First-principles data

1. SrTiGeO$_{5}$ (space group C2/c, no. 15): DFT-r2SCAN V/N 12.8 Å3/atom [experiment: SrTiGeO5 (P21/c): volume = 12.75 Å³/atom (diffraction)]
2. CoNi$_{2}$ (space group P2$_{1}$/m, no. 11): DFT-r2SCAN log-log slope of magnetic moment versus volume 0.67, bulk modulus of elasticity 219 GPa
3. Sn$_{3}$S$_{2}$I$_{2}$ (space group C2/m, no. 12): r²SCAN+rVV10 shifted to the HSE06 gap n$_{∞}$ 3.05, electronic part of the relative permittivity (ε$_{el}$) 9.33, index of refraction n for 589 nm light 3.76, optical birefringence (λ → ∞) 0.067, optical birefringence at 589 nm 0.456, direct-transition absorption onset at α = 1 × 10⁴ cm⁻¹ 1.57 eV
4. CaV$_{2}$O$_{4}$ (space group P1, no. 1): r²SCAN+U calculated direct gap E$_{g}$^dir 0.74 eV [experiment: CaV2O4 (calcium ferrite type, Pnma): optical gap = 0.07 eV (polycrystal, onset of interband conductivity, optical conductivity)]
5. NiSbSe$_{4}$ (space group P2/m, no. 10): r²SCAN+rVV10 calculated bandgap 0.00 eV
6. Fr$_{2}$AgPuBr$_{6}$ (space group Fm$\bar{3}$m, no. 225): r²SCAN+rVV10 ΔE to next VB (same spin) 0.00 eV, depth of the opposite-spin valence-band top below the VBM 1.00 eV
7. BaCuAmS$_{3}$ (space group Cmcm, no. 63): DFT-r2SCAN E$_{f}$ -1.79 eV per atom
8. K$_{5}$AgBr$_{6}$ (space group C2/m, no. 12): DFT-HSE06 calculated bandgap 4.40 eV
9. NiInTeO$_{6}$ (space group P4$_{2}$nm, no. 102): r²SCAN+U Pugh ratio (K/G) 3.73, longitudinal acoustic velocity 5.89 km/s, shear wave velocity 2.62 km/s, average acoustic velocity 2.95 km/s, θ$_{D}$ 391 K, minimum lattice thermal conductivity 1.2 W m⁻¹ K⁻¹
10. Ta$_{2}$Si$_{2}$O$_{8}$(SO$_{4}$) (space group Cc, no. 9): DFT-r2SCAN V/N 14.7 Å3/atom
11. Ag$_{3}$PbF$_{7}$ (space group Cm, no. 8): DFT-r2SCAN closest Pb–F contact distance 2.12 Å, closest Ag–F contact distance 2.29 Å
12. Pt$_{2}$AgAu (space group P4mm, no. 99): DFT-r2SCAN perceptual lightness L* 84, color coordinate a* 0.00, b* value 4, CIELAB chroma C* 4
13. MgCoSi2O6 (space group C2/c): r²SCAN+U density-of-states mass of conduction electrons 24 mₑ, CB effective density of states at 300 K 2.9e+21 per cm³, energy separation to the next conduction band of the same spin 0.00 eV, hole eff. mass 14 mₑ, valence-band density-of-states effective mass 10 mₑ, valence-band effective DOS at 300 K 7.9e+20 per cm³
14. Na$_{4}$RaSb$_{2}$ (space group R$\bar{3}$m, no. 166): r²SCAN+rVV10 closest Na–Sb contact distance 3.06 Å, closest Ra–Sb contact distance 3.81 Å
15. Fe$_{2}$(PO$_{4}$)Cl (space group C2/c, no. 15): r²SCAN+U Fe 3d electron count per atom (filled states) 6.2, occupied Fe 3d band centre relative to the VBM -3.36 eV, P 3p electron count per atom (filled states) 1.0, occupied P 3p band centre relative to the VBM -6.53 eV, O 2p electron count per atom (filled states) 5.1, occupied O 2p band centre relative to the VBM -4.33 eV
16. orthorhombic UI2Cl (space group Cmcm): r²SCAN+rVV10 hole mass m$_{h}$ along the layers 1.3 mₑ, valence-band density-of-states effective mass 3.8 mₑ, valence-band effective DOS at 300 K 1.9e+20 per cm³, ΔE to next VB (same spin) 0.00 eV, depth of the opposite-spin valence-band top below the VBM 2.02 eV
17. Rb$_{2}$K$_{2}$IrO$_{4}$ (space group C2/m, no. 12): DFT-r2SCAN ΔE to next VB (same spin) 0.51 eV
18. ScMg2Pt2 (space group Pmmn): DFT-r2SCAN reflectance trough wavelength 450 nm, reflectance at the dip 38 %
19. Cr$_{6}$Rh$_{5}$Ir (space group Immm, no. 71): DFT-r2SCAN net magnetization 0.00 Bohr magnetons per atom
20. Cu$_{3}$Sn$_{4}$O$_{12}$ (space group Im$\bar{3}$, no. 204): DFT-r2SCAN unscreened Drude plasma energy 0.90 eV, lowest plasmon excitation energy 0.41 eV, threshold photon energy ħω_ib for interband absorption 1.33 eV, optical transparency window width ΔE above the plasmon 0.92 eV, solar absorptivity of the opaque material 80 %, visible light transmittance of a 10 nm film 66 %
21. Na2PtO3 (space group Fddd): DFT-r2SCAN conduction-band effective mass 2.00 mₑ
22. TiCo$_{6}$Al (space group P4/mmm, no. 123): DFT-r2SCAN zz component of the Ti electric-field-gradient tensor in its principal axis system -0.02 ×10²¹ V/m², zz component of the Al electric-field-gradient tensor in its principal axis system 0.06 ×10²¹ V/m², Al quadrupolar asymmetry parameter η$_{Q}$ 0.00, Al NQCC (absolute value) 0.222 MHz, highest ν$_{NQR}$(Al) 0.066 MHz
23. YAu$_{2}$Bi (space group Fm$\bar{3}$m, no. 225): DFT-r2SCAN density of states at the Fermi energy 0.30 per eV per atom
24. DyRhGe$_{2}$ (space group Immm, no. 71): DFT-r2SCAN avg. Im ε$_{inter}$ for λ from 800 to 2500 nm 27
25. CsAgPuSe$_{3}$ (space group Cmcm, no. 63): r²SCAN+rVV10 electron effective mass along the a axis 3.8 mₑ, electron mass parallel to the c-axis 14 mₑ
26. NaZn$_{2}$AlTe$_{4}$ (space group I$\bar{4}$2m, no. 121): DFT-HSE06 calculated bandgap 2.19 eV
27. Sr$_{2}$MgAl (space group Fm$\bar{3}$m, no. 225): DFT-r2SCAN interband part of Im ε(ω) at a photon energy of 3 eV 5.0, interband part of Im ε(ω) at a photon energy of 5 eV 1.9
28. HfNbGa$_{2}$ (space group Amm2, no. 38): DFT-r2SCAN elastic constant C$_{44}$ 75.9 GPa, elastic constant C$_{55}$ 65.4 GPa, elastic constant C$_{66}$ 153 GPa
29. Sc$_{2}$RhGa (space group P4/mmm, no. 123): DFT-r2SCAN perceptual lightness L* 75, color coordinate a* 1, b* value 4, CIELAB chroma C* 4
30. ZrZnSb2 (space group P4/mmm): DFT-r2SCAN perceptual lightness L* 83, color coordinate a* -3, b* value 7, CIELAB chroma C* 8
31. Hf$_{2}$Ti$_{2}$Nb$_{3}$ (space group R$\bar{3}$m, no. 166): DFT-r2SCAN Nb–Nb nearest-neighbor distance 2.82 Å, closest Ti–Nb contact distance 2.86 Å, closest Hf–Ti contact distance 2.89 Å
32. K2TeBr6 (space group P4/mnc): r²SCAN+rVV10 mean Bader charge on potassium atoms 0.88 e, mean Bader charge on tellurium atoms 1.42 e, mean Bader charge on bromine atoms -0.53 e